DFT results

compound	space group	system	measured	theory	remark	net magnetization [Bohr magnetons per atom]
CrRh3	P63/mmc	-	-	r2SCAN+SOC	-	0.38
Zr4WCr	P4/mmm	on the lattice of Ta4WCr	-	SCAN+rVV10	doubtful	0.19
CuNiGe3O8	Cm	-	-	PBEsol+SOC	-	0.23
CrSbF6	R-3	+3% shear strain between [1-100] and [0001]	-	r2SCAN+rVV10	-	0.38
La2Mn2O3S2	I4/mmm	-	-	WC	-	0.00
Nb2Co3Ni3	C222	-	-	PBEsol+SOC	-	0.25
B2 cobalt monosilicide	-	+6.75% shear deformation between [001] and [110]	-	HSE06	-	0.48
BaCrF6	R-3m	at 8 GPa	-	PBEsol	-	0.25
TiVPd8	P4/m	-	-	r2SCAN+SOC	-	0.25
Fe2Co3Si	P-3m1	-	-	HSE06	-	1.83
L21 MnCo2Ge	-	uniaxial strain ∥ [111]: -0.8%	unstrained MnCo2Ge (Fm-3m): saturation moment per atom = 1.28 μB	WC	-	1.25
Na2MnSnBr6	R3	-	-	HSE06	-	0.50
TiCo2Ge	Fm-3m	+2% isotropic strain within the (110) plane	unstrained TiCo2Ge (L2_1 Heusler, Fm-3m): saturation moment per atom = 0.485 μB (5 K, SQUID magnetometry)	PBEsol	-	0.50
TiHfZn4	F-43m	-	-	r2SCAN-L	-	0.40
HgRhNiIn	F-43m	keeping the MgRhNiIn lattice	-	r2SCAN+rVV10	-	0.00
RhCo2Sn	P4/mmm	-	-	HSEsol	-	0.89